Calculated properties

Compound & Symmetry & Case & measured & Theory & Remark & Highest-frequency Γ mode without LO–TO splitting [cm⁻¹] \\
\hline
A15 trichromium silicide & - & -1.2% isotropic strain within the (001) plane & - & r²SCAN & without LO-TO splitting & 451 \\
Zn2SnSiAs4 & I-4 & - & - & r²SCAN & without LO-TO splitting & 376 \\
Lu2InSn3O6 & C2/m & -3% biaxial strain in the (010) plane, other dimensions held & - & GGA-PBEsol & without LO-TO splitting & 601 \\
AgCd2Zn & Pm, #6 & - & - & r²SCAN & without LO-TO splitting & 171 \\
strontium carbonate (SrCO3) & Imm2, #44 & - & SrCO3 (Pnma): highest zone-centre phonon 1546 cm⁻¹ (298 K, Raman spectroscopy) & r²SCAN & without LO-TO splitting & 1457 \\
Al2CoNi3 & P2/m, #10 & - & - & r²SCAN & doubtful; without LO-TO splitting & 358 \\
Al2InN4Y & I-4, #82 & +4.5% (001) biaxial strain, out-of-plane dimension fixed & - & r²SCAN & without LO-TO splitting & 612 \\
Pb3SSnTe3 & Pmm2, #25 & - & - & MACE-MPA-0 (machine-learned potential) & without LO-TO splitting & 187 \\
Hf2NZn & P6_3/mmc, #194 & under 1.5 GPa pressure & - & GGA-PBEsol & without LO-TO splitting & 563 \\
Co3NiGeSi3 & R3 & - & - & PET-OMat-S (machine-learned potential) & without LO-TO splitting & 406 \\
C2Cr2Sr & I4/mmm, #139 & +1% isotropic strain within the (001) plane & - & HSE & without LO-TO splitting & 573 \\
Sc8Zr2ZnHg & I4/mmm & -2% uniaxial strain along [110] & - & r²SCAN & without LO-TO splitting & 231 \\